{"compound": "FeGeSiO6", "space_group": "P2", "method": "DFT-LDA", "volume [Å³/atom]": 15.9}
{"compound": "trigonal ordered InP0.25As0.5Sb0.25", "space_group": "P3m1", "system": "P3m1 order with 10% unlike pairs", "method": "GFN1-xTB (tight binding)", "energy relative to the P3m1 order with 20% unlike pairs [meV/atom]": 2.522}
{"compound": "PdNiSi2", "space_group": "P21/m", "method": "PET-OMat-S (machine-learned potential)", "volume [Å³/atom]": 13.7}
{"compound": "Ba2AgSb", "space_group": "Fm-3m", "system": "+1% biaxial strain in the (110) plane, other dimensions held", "method": "HSE06@PBE", "calculated band gap [eV]": 0.51}
{"compound": "trigonal MgZn2O3", "space_group": "P3m1", "method": "MACE-MPA-0 (machine-learned potential)", "energy of formation [eV/atom]": -1.97}
{"compound": "Cr2CO", "space_group": "P-6m2", "method": "GGA-PBE", "remark": "doubtful", "lattice constant a [Å]": 2.718, "lattice constant c [Å]": 5.321, "density [g/cm³]": 6.440, "mean distance to the nearest neighbour [Å]": 2.032}
{"compound": "LiAlH4", "space_group": "I41/a", "system": "+2% uniaxial strain along [001], other dimensions held", "method": "LAK", "remark": "doubtful", "mean electron mass [m_e]": 0.58}
{"compound": "monoclinic AuB3As3", "space_group": "Pm", "method": "PET-MAD-S 1.6 (machine-learned potential)", "energy of formation [eV/atom]": 0.37}
{"compound": "trigonal In4YSc3N8", "space_group": "P3m1", "system": "-2% biaxial strain in the (11-20) plane", "method": "r²SCAN", "strain normal to the (11-20) plane [%]": 2.256}
{"compound": "hexagonal CdS", "experiment": "band gap 2.4 eV (bulk)", "method": "HSE06@PBE", "calculated band gap [eV]": 1.97}
{"compound": "hexagonal Hf3Ti2Si3", "space_group": "P6_3/mcm", "method": "r²SCAN", "density of states within about 0.4 eV of the Fermi level [states/eV per atom]": 0.502}
{"compound": "monoclinic Cr2F5", "space_group": "C2/c", "method": "GGA-PBE", "energy of formation [eV/atom]": -2.46}
{"compound": "rhombohedral Bi2FeAlSe6", "space_group": "R3", "method": "BLYP", "largest spin moment on one atom [μB]": 3.391}
{"compound": "BaMg2P2", "space_group": "P-3m1", "method": "WC", "mean electron mass [m_e]": 0.38}
{"compound": "monoclinic Ga4N2PAs", "space_group": "Pm", "system": "+2.4% biaxial strain in the (010) plane", "method": "PET-OMat-S (machine-learned potential)", "energy relative to the unstrained cell [meV/atom]": 10.12, "mean in-plane stress, positive in tension [GPa]": 3.845}
{"compound": "wurtzite MgTe", "system": "+1.6% biaxial strain in the (11-20) plane", "experiment": "unstrained MgTe (P63mc): volume 33.00 Å³/atom (diffraction)", "method": "r2SCAN+rVV10", "volume [Å³/atom]": 33.9}